According to WC, LiCaGaN2 (space group P21/c) has a calculated largest spacing between adjacent energy levels near the Fermi level of 2.320 eV and a calculated electronic gap between occupied and empty levels of 2.320 eV.
At the DFT (r2SCAN) level, CsAlCl4 (space group Pnma) shows a calculated largest spacing between adjacent energy levels near the Fermi level of 6.252 eV and a calculated electronic gap between occupied and empty levels of 6.252 eV.
At the DFT (r2SCAN) level, Mg_Ga (site 4 of 4) in Ga4Al2PSb5 (space group P3m1) (1 in 12) shows a calculated largest spacing between adjacent energy levels near the Fermi level of 0.263 eV and a calculated electronic gap between occupied and empty levels of 0.000 eV.
At the DFT (LDA) level, BaCuSi2P3 (space group P21/m) shows a calculated largest spacing between adjacent energy levels near the Fermi level of 0.490 eV and a calculated electronic gap between occupied and empty levels of 0.490 eV.
According to TM, Ge_V in zinc orthovanadate (space group Cmce) (1 in 4) (remark: doubtful: the moment doesn't fit the electron count, so bands are partly filled on this k-mesh) has a calculated largest spacing between adjacent energy levels near the Fermi level of 2.800 eV and a calculated electronic gap between occupied and empty levels of 0.000 eV. Experiment gives undoped Zn3V2O8 (Cmce) a band gap of 2.96 eV (powder, UV-vis absorption edge with integrating sphere).
According to DD-r²SCANH, CaMg6ZnO8 (space group P4/mmm) has a calculated largest spacing between adjacent energy levels near the Fermi level of 6.019 eV and a calculated electronic gap between occupied and empty levels of 6.019 eV.
At the DFT (r2SCAN) level, Fe_V (site 4 of 4) in vanadyl difluoride (space group P1) (1 in 12) shows a calculated largest spacing between adjacent energy levels near the Fermi level of 0.312 eV and a calculated electronic gap between occupied and empty levels of 0.312 eV.
According to DFT (PBEsol), Br_Se in Ge6SSeTe4 (space group P1) (1 in 4) has a calculated largest spacing between adjacent energy levels near the Fermi level of 0.339 eV and a calculated electronic gap between occupied and empty levels of 0.000 eV.
According to hybrid DFT (HSE06), O_i⁰ in BaTlO6I (space group P312) (27-atom cell) has a calculated largest spacing between adjacent energy levels near the Fermi level of 2.428 eV and a calculated electronic gap between occupied and empty levels of 2.428 eV.
At the DSH level, Sb_P in chalcopyrite-type CuPN2 (1 in 10) shows a calculated largest spacing between adjacent energy levels near the Fermi level of 3.612 eV and a calculated electronic gap between occupied and empty levels of 3.612 eV.
According to hybrid DFT (HSE06), aluminum orthovanadate (space group F-43m) has a calculated largest spacing between adjacent energy levels near the Fermi level of 4.960 eV and a calculated electronic gap between occupied and empty levels of 4.960 eV.
According to hybrid DFT (HSE06), As_Te in Mg2AgAlTe4 (space group I-42m) (1 in 20) has a calculated largest spacing between adjacent energy levels near the Fermi level of 2.346 eV and a calculated electronic gap between occupied and empty levels of 0.000 eV.
According to DFT (r2SCAN), a neutral N vacancy (3-fold site) in SrMg2WN4 (space group Pmn21) (32-atom cell) (remark: doubtful: a label or description may not fit the structure that was computed) has a calculated largest spacing between adjacent energy levels near the Fermi level of 1.618 eV and a calculated electronic gap between occupied and empty levels of 0.615 eV.
At the DD-PBE0 level, alpha-germanium monoselenide shows a calculated largest spacing between adjacent energy levels near the Fermi level of 1.212 eV and a calculated electronic gap between occupied and empty levels of 1.212 eV. As measured, it has a band gap of 1.0 eV (single crystal, optical absorption).
According to GW (G0W0 from r²SCAN), Sb_Zn in Zn2Ti3O8 (space group C2/m) (1 in 4) (remark: doubtful) has a calculated largest spacing between adjacent energy levels near the Fermi level of 1.692 eV.
According to TM, Va_In⁰ in ordered In0.25Al0.75P (space group P-4m2) (64-atom cell) has a calculated largest spacing between adjacent energy levels near the Fermi level of 1.149 eV and a calculated electronic gap between occupied and empty levels of 0.000 eV.
At the AK13 level, MgZn5S5Se (space group Pm) shows a calculated largest spacing between adjacent energy levels near the Fermi level of 3.396 eV and a calculated electronic gap between occupied and empty levels of 3.396 eV.
According to B1WC, a neutral Se vacancy in W3MoS6Se2 (space group P-6m2) (36-atom cell) has a calculated largest spacing between adjacent energy levels near the Fermi level of 1.113 eV and a calculated electronic gap between occupied and empty levels of 1.113 eV.
At the HSE06+D3(BJ) level, As_Se (site 3 of 3) in ordered WSe1.5Te0.5 (space group P-6m2) (1 in 18) (remark: doubtful) shows a calculated largest spacing between adjacent energy levels near the Fermi level of 0.769 eV.
At the HSE12s level, Va_Br⁰ (site 1 of 2) in Rb4AuBr3 (space group Cmmm) (32-atom cell) shows a calculated largest spacing between adjacent energy levels near the Fermi level of 2.717 eV, a calculated electronic gap between occupied and empty levels of 0.152 eV, a total spin moment per cell of 1 Bohr magnetons and a highest spin moment of any atom of 0.023 Bohr magnetons.
At the hybrid DFT (HSE06) level, Sr2CN2ClBr (space group Cm) shows a calculated largest spacing between adjacent energy levels near the Fermi level of 5.330 eV and a calculated electronic gap between occupied and empty levels of 5.330 eV.
At the hybrid DFT (HSE06) level, Ir_Mg in wurtzite magnesium selenide (space group P63mc) (1 in 36) shows a calculated largest spacing between adjacent energy levels near the Fermi level of 2.176 eV, a calculated electronic gap between occupied and empty levels of 2.176 eV, a total spin moment per cell of 3 Bohr magnetons and a highest spin moment of any atom of 1.923 Bohr magnetons. In the lab, undoped MgSe (zinc blende, F-43m) shows a band gap of 4.05 eV (300 K).
At the hybrid DFT (HSE06) level, Va_P⁰ in Na2AgPO4 (space group I-42m) (32-atom cell) shows a calculated largest spacing between adjacent energy levels near the Fermi level of 1.303 eV, a calculated electronic gap between occupied and empty levels of 1.079 eV, a total spin moment per cell of 1 Bohr magnetons and a highest spin moment of any atom of 0.412 Bohr magnetons.
At the hybrid DFT (HSE06) level, Ni_Ga (4-fold site) in monoclinic gallia (1 in 12) shows a calculated largest spacing between adjacent energy levels near the Fermi level of 3.042 eV, a calculated electronic gap between occupied and empty levels of 3.042 eV, a total spin moment per cell of 3 Bohr magnetons and a highest spin moment of any atom of 2.068 Bohr magnetons. In the lab, undoped Ga2O3 (β, C2/m) shows a band gap of 4.6 eV.